crystal & symmetry & system & method & remark & calculated band gap [eV] & experiment \\
\hline
FeNb2S6 & Cm & Cm order with 56% unlike pairs & HSE06+D3(BJ) & - & 0.00 & - \\
In3Se4 & R-3m & at 3 GPa & BEEF-vdW & - & 0.00 & In3Se4 (phase not stated): optical gap 0.55 eV (approximate, self-doped n-type) \\
TiRuRhAl & F-43m & -1.2% equibiaxial strain in (110) & HSE06 hybrid DFT & doubtful & 0.44 & - \\
CsTl$_{2}$NbS$_{4}$ & I-42m & - & DFT-LDA & - & 2.47 & - \\
2H-WSe$_{2}$ & - & under +2.25% shear between [1-100] and [11-20] & HSE06 hybrid DFT & - & 1.48 & unstrained WSe2 (P63/mmc): band gap 1.23 eV \\
C$_{15}$H$_{7}$Cl$_{2}$N$_{4}$O$_{2}$ & P2$_{1}$/c & P = 0.5 GPa & rVV10 & - & 0.25 & - \\
GeSc$_{4}$STe$_{6}$ & P-3m1 & - & HSE06 hybrid DFT & - & 0.61 & - \\
Ca$_{4}$Ti$_{3}$O$_{10}$ & I4/mmm & P = 20 GPa & HSE06 hybrid DFT & - & 3.51 & - \\
SrNiPt3S5O3 & Cm & - & HISS & - & 1.81 & - \\
BeHg3S4 & P-43m & - & evGW0@r2SCAN & - & 1.17 & - \\
LaY2Co2B2O3 & I4/mmm & +1% biaxial strain in the (001) plane & rMS-RPBEl & - & 0.00 & - \\
C6H16B2Cl4N2 & P-1 & +3% biaxial strain in the (001) plane & HSE06+D3 & - & 7.41 & - \\
RhC$_{6}$N$_{6}$H$_{3}$ & P-31m & with the lattice vectors of CoC$_{6}$N$_{6}$H$_{3}$ & r2SCAN meta-GGA & - & 5.96 & - \\
FeSnAl & I4mm & with the lattice vectors of FeGaAl & MGGAC & - & 0.00 & - \\
ordered Ge$_{0.5}$Sn$_{0.25}$Si$_{0.25}$O$_{2}$ & Pmmm & - & HSE12 & - & 4.13 & - \\
Ca2AgAuAs2 & Amm2 & - & HSE06 hybrid DFT & - & 0.00 & - \\
VCo$_{3}$ & P6$_{3}$/mmc & +3% biaxial strain in (0001), no Poisson relaxation & HISS & - & 0.00 & - \\
Ti$_{2}$Al$_{2}$C$_{3}$ & C2/m & under +6.75% shear between [001] and [010] & MS-PBEl & - & 0.00 & - \\
pyrite-type PtN$_{2}$ & - & -1.5% equibiaxial strain in (111) & HSE06 hybrid DFT & - & 2.70 & - \\
ZrTiPd2Cu2Al2 & P-4m2 & +1.5% uniaxial strain along [001] & HSE06 hybrid DFT & - & 0.00 & - \\
Ag$_{5}$Pd$_{5}$Sn$_{2}$ & Pmmm & - & HSE06 hybrid DFT & - & 0.00 & - \\
NaScTi$_{2}$O$_{6}$ & R3 & - & HSE06 hybrid DFT & - & 4.94 & - \\
Rb$_{2}$NbBr$_{2}$I$_{4}$ & C2/m & under uniaxial strain of +1.5% in the [100] direction, other dimensions fixed & vdW-DF-cx & - & 0.00 & - \\
Cd$_{3}$GeS$_{3}$Te & Amm2 & -3% equibiaxial strain in (001) & HSE06 hybrid DFT & - & 1.52 & - \\
monoclinic CdAg2GeSSe3 & #8 & - & DFT (PBEsol) & doubtful: the gap is so narrow that the bands may be crossed or inverted & 0.03 & - \\
ordered Si$_{0.5}$Ge$_{0.5}$S$_{2}$ & I-4 & -2% equibiaxial strain in (100) & r2SCAN meta-GGA & - & 2.76 & - \\
In$_{4}$Ga$_{2}$Se$_{5}$S & P3m1 & - & r2SCAN+D3(BJ) & - & 0.87 & - \\
MgSn$_{3}$O$_{4}$ & I4mm & under +2.4% shear between [110] and [001] & r2SCAN+rVV10 & - & 1.06 & - \\
ordered BiTeI$_{0.5}$Cl$_{0.5}$ & P3m1 & - & DFT-LDA & - & 0.78 & - \\
WO$_{3}$ & P4/nmm & - & HSE06 hybrid DFT & - & 1.72 & WO3 (P21/c): band gap 2.7 eV (n-type) \\
Mg$_{2}$V$_{2}$O$_{7}$ & P-1 & - & DSH & - & 5.78 & - \\
Au8In2SnPbSb4 & Cmmm & +3% shear strain between [100] and [010] & HSE06 hybrid DFT & - & 0.00 & - \\